{"compound": "Hf-Zn compound Hf₄Zn₃", "space_group": "P6/mmm", "method": "PET-OMat-S (machine-learned potential)", "cell volume per atom [Å³ per atom]": 18}
{"compound": "GeSi₂", "space_group": "P3̄m1", "method": "GFN1-xTB (tight binding)", "cell volume per atom [Å³ per atom]": 23}
{"compound": "RbPbI₂Br", "space_group": "P4/mmm", "method": "SCAN", "cell volume per atom [Å³ per atom]": 47}
{"compound": "ordered InAs₀.₄Sb₀.₆", "space_group": "I4̄m2", "method": "GGA-PBE", "cell volume per atom [Å³ per atom]": 34}
{"compound": "CdSiSeTe₂", "space_group": "R3m", "system": "(0001) biaxial strain, ε = -3.6%", "method": "rVV10", "cell volume per atom [Å³ per atom]": 26}
{"compound": "titanium tin telluride TiSn₃Te₈", "space_group": "R3̄m", "method": "SevenNet-0 (machine-learned potential)", "cell volume per atom [Å³ per atom]": 34}
{"compound": "BaMn2Sb2", "space_group": "I4/mmm", "method": "MACE-MPA-0 (machine-learned potential)", "remark": "not the ground state", "cell volume per atom [Å³ per atom]": 26}
{"compound": "Co-Pt-Ni-Cu compound CoPt₃Ni₂Cu₆", "space_group": "Pmm2", "method": "EAM (force field)", "cell volume per atom [Å³ per atom]": 12}
{"compound": "Zr₂Fe₂AsI", "space_group": "R3m", "system": "under 10 GPa", "method": "GGA-PBE", "cell volume per atom [Å³ per atom]": 17}
{"compound": "Ge₆SSe₂Te₃", "space_group": "C2", "method": "PET-OMAD-S (machine-learned potential)", "cell volume per atom [Å³ per atom]": 24}
{"compound": "copper niobium oxide Cu₃NbO₄", "space_group": "P4̄3m", "method": "DFT-LDA", "cell volume per atom [Å³ per atom]": 16}
{"compound": "ordered AlP₀.₂₅As₀.₇₅", "space_group": "Pmm2", "system": "(001) biaxial strain, ε = +1%", "method": "r²SCAN+D3(BJ)", "cell volume per atom [Å³ per atom]": 22}
{"compound": "Co-Pd-Ni compound Co₂PdNi₄", "space_group": "R3̄m", "system": "(0001) biaxial strain, ε = +1.2%", "method": "PET-OMat-S (machine-learned potential)", "cell volume per atom [Å³ per atom]": 12}
{"compound": "SiO₂", "space_group": "C2/c", "method": "PET-MAD-S 1.6 (machine-learned potential)", "cell volume per atom [Å³ per atom]": 14, "experimental value": "volume = 17.22 Å³/atom (diffraction)"}
{"compound": "ordered Ge₀.₆₂₅Si₀.₃₇₅", "space_group": "P3m1", "method": "PET-MAD-S 1.6 (machine-learned potential)", "cell volume per atom [Å³ per atom]": 22}
{"compound": "Ni-Al compound NiAl₂", "space_group": "Immm", "method": "GGA-PBE", "cell volume per atom [Å³ per atom]": 14}
{"compound": "Mn-Fe-Co-Sn compound MnFeCoSn", "space_group": "F4̄3m", "method": "optB88-vdW", "cell volume per atom [Å³ per atom]": 13}
{"compound": "SnPbHf2O6", "space_group": "Amm2", "system": "+1% biaxial strain in the (010) plane", "method": "r2SCAN meta-GGA", "cell volume per atom [Å³ per atom]": 14}
{"compound": "scandium indium nitride Sc₅InN₆", "space_group": "C2/m", "system": "(001) biaxial strain, ε = +1%", "method": "PET-MAD-S 1.6+D3(BJ) (machine-learned potential)", "cell volume per atom [Å³ per atom]": 12}
{"compound": "bismuth iodide BiI", "space_group": "F4̄3m", "method": "PBE+D3(BJ)", "cell volume per atom [Å³ per atom]": 51, "experimental value": "BiI (C2/m): volume = 39.78 Å³/atom (diffraction)"}
{"compound": "lithium molybdenum sulfide LiMoS₂", "space_group": "R3̄m", "method": "GGA-PBEsol", "cell volume per atom [Å³ per atom]": 15, "experimental value": "LiMoS2 (P-1): volume = 15.02 Å³/atom (diffraction)"}
{"compound": "ordered W₀.₅Mo₀.₅S₂", "space_group": "P6̄m2", "system": "(0001) biaxial strain, ε = +3%", "method": "GFN1-xTB (tight binding)", "remark": "doubtful: it relaxed to a cell whose proportions differ from the given one's by over 8%", "cell volume per atom [Å³ per atom]": 18}
{"compound": "CrSBr", "space_group": "Pmmn", "system": "opposite spins on successive (110) layers", "method": "rev-vdW-DF2", "cell volume per atom [Å³ per atom]": 22}
{"compound": "tin lead sulfide SnPbS₂", "space_group": "P4/mmm", "method": "revPBE", "cell volume per atom [Å³ per atom]": 27}